First-principles data

compound & space group & system & functional & remark & result & expt. \\
\hline
CrTi$_{5}$ & Cmmm & +1.5% shear deformation between [001] and [010] & MACE-MPA-0 (machine-learned potential) & - & E$_{strain}$ 0.390 meV atom⁻¹; shearing stress 0.521 GPa & - \\
ZnZr$_{3}$P & Cmcm & keeping the Zr$_{3}$SiP lattice & HSEsol & - & calculated energy band gap 0.00 eV & - \\
B2Al2NP3 & P3m1 & +0.5% uniaxial strain along [11-20] & r2SCAN & - & E$_{strain}$ 0.213 meV atom⁻¹; σ$_{uniaxial}$ (tensile > 0) 1.221 GPa & - \\
Ni$_{2}$MgO$_{3}$ & Cmmm & - & optB88-vdW & - & DOS near E$_{F}$ (about ±0.2 eV) 0.785 states/eV per atom; spin polarisation near the Fermi level -34.11 %; maximum site-projected spin moment 0.271 μ_B & - \\
Sc5AuAg4 & P4/mmm & - & HSE06 & without LO-TO splitting & ω$_{max}$(Γ) 236 cm-1 & - \\
ZrSc2Ti3Sn3 & Amm2 & - & optB88-vdW & - & volume 21.5 A^3/atom & - \\
magnesium sesquicarbide & C2/m & - & r2SCAN & - & heat of formation 0.05 eV atom⁻¹ & Mg2C3 (Pnnm): formation enthalpy 79.5 kJ/mol (298 K) \\
Al$_{2}$TaHf$_{3}$C$_{2}$ & P3m1 & - & PBEsol & - & DOS near E$_{F}$ (about ±0.4 eV) 0.314 states/eV per atom & - \\
AlRh$_{2}$Ta & P4/mmm & -1% [110] uniaxial strain & r2SCAN & - & unit cell dimension a 2.877 angstrom; c-axis lattice parameter 6.936 angstrom; calculated density 11.97 g cm⁻³; avg. NN distance r$_{NN}$ 2.610 angstrom; shortest Rh–neighbor distance in the first coordination shell 2.555 angstrom; longest center-to-vertex distance in the Rh coordination polyhedron 3.129 angstrom & - \\
zirconium triselenide & Cmcm & - & r²SCAN+D3(BJ) & - & heat of formation -1.24 eV atom⁻¹ & - \\
I$_{2}$Br & C2 & -0.5% [100] uniaxial strain & DD-r²SCANH & doubtful: differences from other cells or methods may come from unequal k-meshes, smearings or other settings & calculated energy band gap 2.17 eV & - \\
ferric oxide & Ia$\bar{3}$ & - & LAK & - & maximum site-projected spin moment 4.213 μ_B & ordered moment 3.65 μB (for Fe, 10 K, neutron powder diffraction) \\